DFT results

According to DFT (LDA), HfSn2PtS8 in P3m1 has a mean electron mass of 0.54 m_e.

At the r2SCAN+rVV10 level, ZrMgTe2 in No. 194 shows an energy of formation of -0.95 eV/atom.

According to HISS, InFe7CN in No. 216 (remark: doubtful: the cells may be in different spin or electronic states, so their differences needn't come from the stated change) has a net moment of 1.78 μB/atom.

At the optB88-vdW level, RuLaGe3 in No. 107 shows a volume of 20.6 Å³/atom.

At the DFT-r2SCAN level, Cs2SCl4Br2 in No. 139 shows an elastic Debye temperature of 149.0 K.

At the HSE06+D3 level, C6H2Br2N2O in No. 19 (at p = 1 GPa) shows a lattice constant a of 4.064 Å, a lattice constant b of 6.488 Å, a lattice constant c of 26.76 Å, a density of 2.616 g/cm³, a mean distance to the nearest neighbour of 1.335 Å and a shortest distance from C to its first shell of neighbours of 1.080 Å. In the lab, C6H2Br2N2O (P212121) shows a = 4.098, b = 6.553, c = 26.857 Å (200 K, diffraction, on the paper's own axes).

According to PET-OMat-S (machine-learned potential), Sn2GeSi in R-3m has a lowest optical phonon at the zone centre (negative if imaginary) of 28.42 cm⁻¹.

According to BLYP, InSr8N4 in No. 166 (remark: doubtful: the average over energy may be far from the value at the Fermi level itself, and can even change the other way) has a density of states within about 0.4 eV of the Fermi level of 0.411 states/eV per atom.

According to rev-vdW-DF2, stannic sulfide in No. 166 has a mean electron mass of 0.43 m_e.

At the DFT-r2SCAN level, Au5Zn4Ge in P4/mmm (at 16 GPa) shows a volume of 14.7 Å³/atom.

According to DFT-r2SCAN, AlAu3Sr2Ge4 in No. 115 (-0.8% uniaxial deformation along [001]) has a volume of 21.2 Å³/atom.

According to DFT-r2SCAN, AlGa2YN4 in No. 82 has a density of 5.121 g/cm³, a mean distance to the nearest neighbour of 1.970 Å, a lattice constant a of 4.692 Å, a lattice constant c of 9.172 Å and a mean distance from the Y site to its 4 nearest neighbours of 2.217 Å.

At the vdW-DF-cx level, TaPtSi in F-43m shows a density of states within about 0.2 eV of the Fermi level of 1.219 states/eV per atom, a mean Fermi velocity of 2.624 10⁵ m/s and an energy relative to the Pnma structure of 444.2 meV/atom.

According to DFT-PBEsol, HfTi5Ga4 in P4/m has a density of states within about 0.2 eV of the Fermi level of 1.066 states/eV per atom.

At the DFT (LDA) level, VAgI4 in No. 5 (remark: doubtful: it includes the strain energy of another functional's geometry) shows an energy of formation of -0.63 eV/atom.

According to DFT-r2SCAN, GaAuLaCa in No. 129 has a density of states within about 0.4 eV of the Fermi level of 0.694 states/eV per atom.

According to SevenNet-0 (machine-learned potential), Pd2CoSb8 in No. 2 (remark: doubtful: it relaxed to a cell whose proportions differ from the given one's by over 8%) has a bulk modulus of 70 GPa.

According to PET-OMat-S (machine-learned potential), Mg2PdY3 in No. 123 has an energy of formation of -0.36 eV/atom.

At the DFT-r2SCAN level, CaBa2Sb2 in No. 164 shows a hole mass (harmonic mean over directions) of 0.338 m_e, a shear modulus (Hill average) of 8.72 GPa, a Young's modulus (Hill average) of 23.77 GPa, an elastic constant C11 of 41.89 GPa and an elastic constant C12 of 29.28 GPa.

At the DFT (LDA) level, CrB-type niobium monoboride in No. 63 (+2% uniaxial deformation along [100]) shows a density of states within about 0.2 eV of the Fermi level of 0.246 states/eV per atom and a mean Fermi velocity of 5.720 10⁵ m/s.

At the mBEEF level, Ge7C in Pm (remark: doubtful: it includes the strain energy of another functional's geometry) shows an energy of formation of 0.30 eV/atom.

At the DFT-HSE06 level, Cu2Sr2O5 in No. 55 (+2.4% strain along [100], no Poisson relaxation) shows an energy relative to the unstrained cell of 3.440 meV/atom and a uniaxial stress, positive in tension of 3.595 GPa.

At the DFT-PBEsol level, BaZnCdGa2 in Imm2 shows a density of states within about 0.2 eV of the Fermi level of 0.414 states/eV per atom, a shear modulus (Hill average) of 30.49 GPa, a Young's modulus (Hill average) of 76.38 GPa, a Poisson's ratio (Hill average) of 0.252, a longitudinal speed of sound in a polycrystal of 3.724 km/s and a transverse speed of sound in a polycrystal of 2.143 km/s.

At the SCAN level, CaSnC2O6 in R-3 (+3% biaxial strain in the (0001) plane) shows a hole mass (harmonic mean over directions) of 2.668 m_e.